Within derived from HSE06, and from the study of a defect (r²SCAN, against HSE06's band edges), interstitial H in BaHfV2O8 (space group C2/m) is found to have a formation energy of H⁺ with the Fermi level at the H donor level of 1.18 eV.
GeSb (space group R-3m, #166) was studied in DFT (r2SCAN), where its formation energy from the elements equals 0.15 eV/atom.
Nb3PrO9 (space group Pna21, #33) was studied in DFT (r2SCAN), where its cell volume per atom equals 12.1 Å³ per atom. Experimentally, Nb3PrO9 (P21/c) has a volume of 12.84 Å³/atom (293 K, diffraction).
Within DFT-PBEsol, TaBiY2O7 (space group C2221, #20) is found to have a cell volume per atom of 13.6 Å³ per atom.
Within DFT (r2SCAN), Sc2MoO6 (space group P42/mnm) is found to have a formation energy from the elements of -3.06 eV/atom.
Within DFT (r2SCAN), CuPt2Lu (space group P4/mmm, #123) is found to have a K0 of 172 GPa.
InAlSeS (space group Ima2) was studied in DFT (r2SCAN), where its net magnetic moment μ equals 0.00 Bohr magnetons per atom.
Within the study of adsorption in HSE06 (starting from r²SCAN's structures), AuWTa(001) (space group P4/mmm, #123) is found to have a hydrogen adsorption energy calculated with the HSE06 hybrid functional of -0.20 eV.